First-principles data

| Formula | Space group | Case | Method | Remark | Result | measured |
|---|---|---|---|---|---|---|
| scheelite zirconium orthogermanate | - | - | vdW-DF | doubtful | hole mass (harmonic mean over directions) 1.555 m_e | - |
| Al₂InVSr₂S₈ | #111 | - | r²SCAN+rVV10 | - | net moment 0.1 μB/atom | - |
| hcp elemental cadmium | - | at 1.5 GPa | optB88-vdW | doubtful: the k-mesh, or the interpolation on it, may be too coarse | volume 21 Å³/atom | Cd (P63/mmc) at ambient pressure: volume 21.59 Å³/atom (diffraction) |
| C₈H₂Cl₄O₄ | #12 | - | SevenNet-0+D3(BJ) (machine-learned potential) | - | lowest optical phonon at the zone centre (negative if imaginary) 29.18 cm⁻¹ | - |
| NbHfPb₂Se₆ | #123 | - | DFT-PBEsol | - | energy of formation -0.5 eV/atom | - |
| diarsenic trisulfide | #62 | in the As₂Se₃ lattice | r²SCAN+rVV10 | - | calculated smallest direct gap 1.086 eV | unstrained As2S3 (phase not stated): smallest direct gap 2.8 eV (single crystal, absorption) |
| Cu₂TiSc | #123 | - | PET-OMat-S (machine-learned potential) | - | volume 16 Å³/atom | - |
| C₂₄H₁₂Cl₄N₄O₂S₈ | #2 | - | rVV10 | - | volume 13 Å³/atom | volume 13.26 Å³/atom (293 K, diffraction) |
| Cu₈V | #139 | - | SevenNet-0 (machine-learned potential) | not the ground state | volume 12 Å³/atom | - |
| Pd2CuAl | P4/mmm | - | vdW-DF-C09 | - | density of states within about 0.2 eV of the Fermi level 0.190 states/eV per atom; mean Fermi velocity 6.705 10⁵ m/s | - |
| LaCsSi₂O₆ | #123 | - | SevenNet-0 (machine-learned potential) | - | energy of formation -2.3 eV/atom | - |
| C₁₂H₁₂S₄ | #14 | at 2 GPa | HSE06+D3(BJ) | - | calculated smallest direct gap 2.144 eV | - |
| beta-boric oxide | #36 | - | BLYP | - | calculated smallest direct gap 9.056 eV | - |
| V7Ag | Im-3m | - | DFT-PBEsol | - | density of states within about 0.2 eV of the Fermi level 1.230 states/eV per atom; shear modulus (Hill average) 61.47 GPa; Young's modulus (Hill average) 166.7 GPa; elastic constant C11 279.3 GPa; elastic constant C12 150.2 GPa; elastic constant C44 59.48 GPa | - |
| NbLaSr₂O₆ | #12 | - | DFT-r2SCAN | - | hole mass (harmonic mean over directions) 3.194 m_e | - |
| Ga₄In₃PAs₆ | #160 | - | DFT-HSE06 | - | calculated smallest direct gap 0.610 eV | - |